Calculated properties

## Zr2CoP2 (space group P6_3/mmc)
r2SCAN results
total magnetic moment per atom: 0.00 μB/atom

## BaIrSn5 (space group P4/mmm)
r2SCAN results
plasma energy ħω_p: 3.40 eV
vF,rms: 6.55 ×10⁵ m/s
ρ·λ: 30.0 ×10⁻¹⁶ Ω m²
lowest Drude plasma frequency: 3.21 eV
max. plasma freq.: 3.50 eV
ρλ along the most favorable axis: 28.4 ×10⁻¹⁶ Ω m²

## C5H6AgN3O3 (space group P1)
r²SCAN+rVV10 results
V/N: 9.9 Å³/atom
experimental value: volume 10.51 Å³/atom (173 K, diffraction)

## Cs2K3NaCl6 (space group C2/m)
r²SCAN+rVV10 results
electron DOS effective mass: 0.44 m_0
effective density of states for electrons at T = 300 K: 7.3e+18 per cm³
spacing of the two lowest CBs: 1.56 eV
effective mass of holes: 14 m_0
hole density-of-states effective mass: 17 m_0
effective DOS Nv (T = 300 K): 1.7e+21 per cm³